Calculated properties

According to PBEsol, ScCd2 (P6/mmm) (at 3 GPa) has a frequency of the lowest Γ-point optical mode (negative values denote imaginary frequencies) of 62.13 cm^-1.
At the MACE-MPA-0 (machine-learned potential) level, ZrFeH$_2$ (Cmmm, No. 65) shows a frequency of the lowest Γ-point optical mode (negative values denote imaginary frequencies) of -224.8 cm^-1.
At the SevenNet-0+D3(BJ) (machine-learned potential) level, ordered In$_{0.5}$Al$_{0.5}$P$_{0.5}$As$_{0.5}$ (P3m1, No. 156) (-1% biaxial strain in the (0001) plane) shows a frequency of the lowest Γ-point optical mode (negative values denote imaginary frequencies) of 63.86 cm^-1.
According to LDA, RbNaPb2F6 (P4/mmm) has a frequency of the lowest Γ-point optical mode (negative values denote imaginary frequencies) of -115.7 cm^-1.
At the PBEsol level, a 2D sheet of BiSbSe$_2$Te (+3% biaxial strain in its plane) shows a frequency of the lowest Γ-point optical mode (negative values denote imaginary frequencies) of 45.84 cm^-1.
According to PET-OMat-S (machine-learned potential), Mg$_3$Zn$_3$S$_5$Se (P3m1, No. 156) has a frequency of the lowest Γ-point optical mode (negative values denote imaginary frequencies) of 34.15 cm^-1.
According to SevenNet-0 (machine-learned potential), W$_3$Ru$_8$Al (R3m, No. 160) has a frequency of the lowest Γ-point optical mode (negative values denote imaginary frequencies) of -73.66 cm^-1.
According to Tersoff (force field), zinc-blende ZnO (+1.5% uniaxial strain along [111]) has a frequency of the lowest Γ-point optical mode (negative values denote imaginary frequencies) of 655.4 cm^-1.
According to EAM (force field), Co2Ni3Cu3 (P4mm) has a frequency of the lowest Γ-point optical mode (negative values denote imaginary frequencies) of 73.35 cm^-1.
At the PET-OMat-S (machine-learned potential) level, Mo2Co (Fm-3m) shows a frequency of the lowest Γ-point optical mode (negative values denote imaginary frequencies) of 153.6 cm^-1.
At the PBEsol level, delafossite CuInO2 (R-3m) (+0.8% biaxial strain in the (11-20) plane) shows a frequency of the lowest Γ-point optical mode (negative values denote imaginary frequencies) of 124.7 cm^-1.
According to MACE-MPA-0 (machine-learned potential), ZnHgSeTe (P3m1) (on the lattice of CdHgSeTe) has a frequency of the lowest Γ-point optical mode (negative values denote imaginary frequencies) of 31.51 cm^-1.
When MgGeO3 (phase not stated) is measured, the refractive index is 1.741 (at 589 nm, least principal value). At the LDA level, MgGeO$_3$ ilmenite shows a frequency of the lowest Γ-point optical mode (negative values denote imaginary frequencies) of 205.7 cm^-1, a mean high-frequency relative permittivity of 3.556, an isotropically averaged refractive index n(λ → ∞) of 1.886 and a n$_e$ − n$_o$ of -0.088.
According to PBE, ordered Mg$_{0.5}$Zn$_{0.5}$O (Pmn2$_1$, No. 31) (+1.6% biaxial strain in the (001) plane, other dimensions held) has a frequency of the lowest Γ-point optical mode (negative values denote imaginary frequencies) of 113.8 cm^-1, a mean high-frequency relative permittivity of 3.781 and an isotropically averaged refractive index n(λ → ∞) of 1.944.
According to r2SCAN, WMo$_2$C$_3$ (P$\bar{6}$m2, No. 187) (at 6 GPa) has a frequency of the lowest Γ-point optical mode (negative values denote imaginary frequencies) of 171.0 cm^-1.
At the r2SCAN+rVV10 level, Ga$_2$AlP$_2$Sb (P3m1, No. 156) shows a frequency of the lowest Γ-point optical mode (negative values denote imaginary frequencies) of 41.77 cm^-1.
According to PBEsol, ordered Sn$_{0.25}$Si$_{0.75}$C (P$\bar{4}$3m, No. 215) (-3.6% uniaxial strain along [111], other dimensions held) has a frequency of the lowest Γ-point optical mode (negative values denote imaginary frequencies) of 217.1 cm^-1, a mean high-frequency relative permittivity of 8.001 and an isotropically averaged refractive index n(λ → ∞) of 2.829.
At the MACE-MPA-0 (machine-learned potential) level, PbHgS$_2$ (R$\bar{3}$m, No. 166) shows a frequency of the lowest Γ-point optical mode (negative values denote imaginary frequencies) of 26.87 cm^-1.
At the PET-OMat-S (machine-learned potential) level, CoCu (Cmmm, No. 65) shows a frequency of the lowest Γ-point optical mode (negative values denote imaginary frequencies) of -70.89 cm^-1.
According to GFN1-xTB (tight binding), CuPt-ordered In$_{0.5}$Ga$_{0.5}$P has a frequency of the lowest Γ-point optical mode (negative values denote imaginary frequencies) of 53.86 cm^-1.
Experimentally, Al0.5Ga0.5N (alloy, P63mc) has an electronic permittivity of 4.4 (film, in the basal plane, infrared ellipsometry). According to PBE, CuAu-ordered Al$_{0.5}$Ga$_{0.5}$N (P$\bar{4}$m2, No. 115) has a frequency of the lowest Γ-point optical mode (negative values denote imaginary frequencies) of 249.9 cm^-1, a mean high-frequency relative permittivity of 5.227, an isotropically averaged refractive index n(λ → ∞) of 2.286 and a n$_e$ − n$_o$ of -0.007.
At the PET-MAD-S 1.6 (machine-learned potential) level, Cd$_2$HgS$_2$Se (Imm2, No. 44) shows a frequency of the lowest Γ-point optical mode (negative values denote imaginary frequencies) of 27.60 cm^-1.
At the PBE level, Ti$_2$AlC MAX phase (P6$_3$/mmc, No. 194) shows a frequency of the lowest Γ-point optical mode (negative values denote imaginary frequencies) of 95.52 cm^-1.
According to MACE-MPA-0 (machine-learned potential), ordered PbZr$_{0.5}$Ti$_{0.5}$O$_3$ (Pmm2, No. 25) (-1% biaxial strain in the (001) plane) (remark: doubtful: it relaxed to a cell whose proportions differ from the given one's by over 8%) has a frequency of the lowest Γ-point optical mode (negative values denote imaginary frequencies) of 38.45 cm^-1.